formula & space group & system & observed & functional & result \\
\hline
TiRu2Pt2Al3 & P4mm & - & - & r2SCAN-L & average DOS within approximately ±0.2 eV of the Fermi level 0.307 states/eV per atom \\
rhombohedral KAsF$_6$ & R$\bar{3}$, rhombohedral & +1.5% strain applied along the [0001] axis & unstrained KAsF6 (R-3): volume 14.17 Å³/atom (291 K, diffraction) & PET-OMat-S (machine-learned potential) & mean atomic volume 15 Å³ per atom \\